Simulation summary

* rock-salt INa: PBEsol unit-cell edge length a 6.417 Å [lab value: a = 6.473 Å (rocksalt, 298 K)]
* CY₂ electride [R-3m]: PBEsol unit-cell edge length a 3.565 Å, lattice constant c 18.233 Å [lab value: a = 3.617, c = 17.96 Å (anti-CdCl2 type)]
* CsLaO₁₂P₄ [P2₁]: HSE06 unit-cell edge length a 7.271 Å, length of lattice vector b 9.343 Å, lattice constant c 8.900 Å
* Fe₂O₉Se₃ [P6₃/m]: vdW-DF3-opt2 unit-cell edge length a 7.840 Å, lattice constant c 7.361 Å [lab value: a = 7.872, c = 7.326 Å (293 K, diffraction)]
* HoRh2 [Fd-3m]: OFR2 unit-cell edge length a 7.426 Å [lab value: a = 7.425 Å (diffraction)]
* AuCl₃ [P2₁/c]: revPBE+D3 unit-cell edge length a 6.430 Å, length of lattice vector b 10.986 Å, lattice constant c 6.343 Å, β 112.24 ° [lab value: a = 6.57, b = 11.04, c = 6.44 Å (X-ray cell quoted from Acta Cryst. 11, on the paper's own axes)]
* scheelite GeO₄Zr: optB86b-vdW unit-cell edge length a 4.889 Å, lattice constant c 10.604 Å [lab value: a = 4.866, c = 10.55 Å (diffraction)]
* EuPO4 [P21/c]: revPBE unit-cell edge length a 6.487 Å, length of lattice vector b 7.086 Å, lattice constant c 8.232 Å, β 125.53 ° [lab value: b = 6.864 Å (powder X-ray diffraction, on the paper's own axes)]
* AgGeYb [P-62m]: optB88-vdW unit-cell edge length a 7.161 Å, lattice constant c 4.236 Å [lab value: a = 7.05, c = 4.14 Å (ZrNiAl type, 298 K)]
* zinc-blende CdTe [F-43m]: BLYP unit-cell edge length a 6.763 Å [lab value: a = 6.481 Å (zincblende, 300 K)]
* wolframite InO₄Ta: PBE0 unit-cell edge length a 4.835 Å, length of lattice vector b 5.797 Å, lattice constant c 5.163 Å, β 91.34 ° [lab value: a = 4.826, b = 5.775, c = 5.155 Å (wolframite, powder XRD, on the paper's own axes)]
* Na2WO4 [Fd-3m]: r2SCAN+D4 unit-cell edge length a 9.056 Å [lab value: a = 9.13 Å (298 K, diffraction)]
* P₂Pd₃S₈ [P-3m1]: vdW-DF2 unit-cell edge length a 7.246 Å, lattice constant c 7.527 Å [lab value: a = 6.836, c = 7.239 Å (diffraction)]
* L12 Fe3Pt [Pm-3m]: r2SCAN+rVV10 unit-cell edge length a 3.732 Å [lab value: a = 3.75 Å (L1_2)]
* AsKSe₂ [Cc]: revPBE+D3 unit-cell edge length a 7.652 Å, length of lattice vector b 10.229 Å, lattice constant c 12.576 Å, β 108.73 °
* NU [Fm-3m]: HSE06 unit-cell edge length a 4.924 Å [lab value: a = 4.889 Å (face-centred cubic)]
* Ba₃Dy₂P₄S₁₆ [Pbcn]: revPBE+D3 unit-cell edge length a 18.840 Å, length of lattice vector b 10.131 Å, lattice constant c 12.461 Å [lab value: a = 19.112, b = 10.265, c = 12.602 Å (293 K, diffraction, on the paper's own axes)]
* zircon-type CrO₄Y: vdW-DF2 unit-cell edge length a 7.243 Å, lattice constant c 6.401 Å [lab value: a = 7.112, c = 6.251 Å (diffraction)]
* PdSe [P4₂/mbc]: HSEsol unit-cell edge length a 11.516 Å, lattice constant c 6.987 Å [lab value: a = 11.565, c = 6.998 Å]
* orthorhombic CoHoO₃: MS2 unit-cell edge length a 5.384 Å, length of lattice vector b 7.335 Å, lattice constant c 5.094 Å [lab value: a = 5.416, b = 7.375, c = 5.144 Å (diffraction, on the paper's own axes)]
* CsGdHgSe₃ [Cmcm]: r2SCAN0 unit-cell edge length a 4.304 Å, length of lattice vector b 16.055 Å, lattice constant c 11.188 Å [lab value: a = 4.238, b = 15.73, c = 11.011 Å (153 K, diffraction, on the paper's own axes)]
* AlC₂Ti₃ [P6₃/mmc]: OFR2 unit-cell edge length a 3.062 Å, lattice constant c 18.557 Å [lab value: a = 3.07, c = 18.57 Å (MAX phase)]
* Al₅Co₂ [P6₃/mmc]: PBE+D3 unit-cell edge length a 7.582 Å, lattice constant c 7.502 Å [lab value: a = 7.671, c = 7.608 Å (Al5Co2 type)]
* CeRh3 [Pm-3m]: optB88-vdW unit-cell edge length a 4.064 Å [lab value: a = 4.02 Å (Cu3Au type)]